When ZnV2O6 (C2/m) is measured, the band gap is 2.09 eV (powder, diffuse reflectance). Calculations on brannerite-type ZnV2O6 with B3LYP yield a theoretical E_gap of 3.84 eV.

With optB88-vdW, we obtain for Y5Cu4Ga (P4/mmm, tetragonal) a theoretical E_gap of 0.00 eV.